crystal; space group; system; method; V/N [Å^3/atom]; measured
trigonal C₃Ge₃PbSi₅; No. 156; -; rev-vdW-DF2; 15.9; -
trigonal ordered GaAs₀.₅Sb₀.₅; No. 156; -; DFT (PBE); 27.2; -
SrY2CoO5; Immm; -2.4% biaxial strain in the (001) plane; DFT (PBEsol); 12.4; -
cubic CIn; No. 225; -; DFT (PBE); 14.0; -
tetragonal ordered PbHf₀.₅Zr₀.₅O₃; No. 123; at 5 GPa; DFT (r2SCAN); 13.7; -
rhombohedral Al₄C₅Zr₂; No. 166; +0.75% biaxial strain in the (0001) plane; DFT (PBEsol); 12.0; unstrained Al4C5Zr2 (R3m): volume = 11.86 Å³/atom (diffraction)
Ag3As; P63cm; +4.5% biaxial strain in the (0001) plane; PET-OMAD-S (machine-learned potential); 18.6; -
rhombohedral LaInO₃ (lanthanum indate); No. 167; +1% uniaxial strain along [0001]; MACE-MPA-0 (machine-learned potential); 14.5; unstrained LaInO3 (Pnma): volume = 13.97 Å³/atom (295 K, diffraction)
tetragonal ordered Cd₀.₂₅Mg₀.₅Zn₀.₂₅Te; No. 111; -; DFT (PBEsol); 32.2; -
CuAu-ordered GaP₀.₅As₀.₅; No. 115; -; DFT (PBEsol); 21.4; -
orthorhombic BaGa₄Mg; No. 47; -; MACE-MPA-0 (machine-learned potential); 25.0; -
rhombohedral bismuth selenide; No. 166; -; PET-OMAD-S+D3(BJ) (machine-learned potential); 26.6; volume = 28.38 Å³/atom (diffraction)